r²SCAN with spin-orbit coupling gives elpasolite Cs2NaYBr6 in Fm-3m a VBM spin splitting (r2SCAN) of 0.000 meV, a r2SCAN Rashba coefficient αR at the valence band maximum of 0.00 eV Å, a conduction-band ΔSO (r2SCAN+SOC) of 0.058 eV, a spin splitting at the bottom of the conduction band with the r2SCAN meta-GGA of 0.000 meV and an αR (CBM, r2SCAN) of 0.00 eV Å.
r2SCAN predicts that Eu2NBr in P63/mmc has a density of 7.41 g/cm3, a decomposition energy ΔEd (compound minus competing phases) of 15 meV per atom, an E_coh of 4.22 eV per atom and a DOS(EF) of 0.53 per eV per atom.
r2SCAN gives Li2CoTiO4 in #5 a largest site-resolved magnetic moment of 2.47 Bohr magnetons, a Js of 0.00 T and an energetic preference for ferromagnetism over the lowest-lying alternative ordering of -89 meV per magnetic atom.
r2SCAN predicts that Ti2Co in #227 has a density of 5.86 g/cm3, a decomposition energy ΔEd (compound minus competing phases) of 65 meV per atom, an E_coh of 4.91 eV per atom and a DOS(EF) of 0.93 per eV per atom.
LDA predicts that TlP6Cl in #7 has a mean atomic volume of 21.2 Å^3/atom.
r2SCAN predicts that Mn2CrTaO6 in R3 has a calculated electronic band gap of 2.16 eV.
DD-r²SCANH predicts that magnesium disulfate (MgS2O7) in #2 has a calculated electronic band gap of 11.03 eV.
r²SCAN+rVV10 gives CaAs2O6 in #70 (non-spin-polarized) a calculated electronic band gap of 3.81 eV.
HSE06 predicts that sodium tetrachlorobismuthate (NaBiCl4) in #88 has a calculated electronic band gap of 4.48 eV.
r²SCAN+D4 gives AgPS3 in #12 a mean atomic volume of 21.2 Å^3/atom. Experiment gives it a volume of 21.13 Å³/atom (diffraction).
HSE06 under pressure (with r²SCAN's cells and pressures) predicts that YZnPO in #166 has a dE_g/d(ln V) (HSE06) of -1.47 eV and a HSE06 volume deformation potential of the minimum direct band gap of -1.61 eV.
PBE predicts that Tb2PtAl6Si4 in R-3m has a mean atomic volume of 19.7 Å^3/atom. As measured, it has a volume of 19.55 Å³/atom (293 K, diffraction).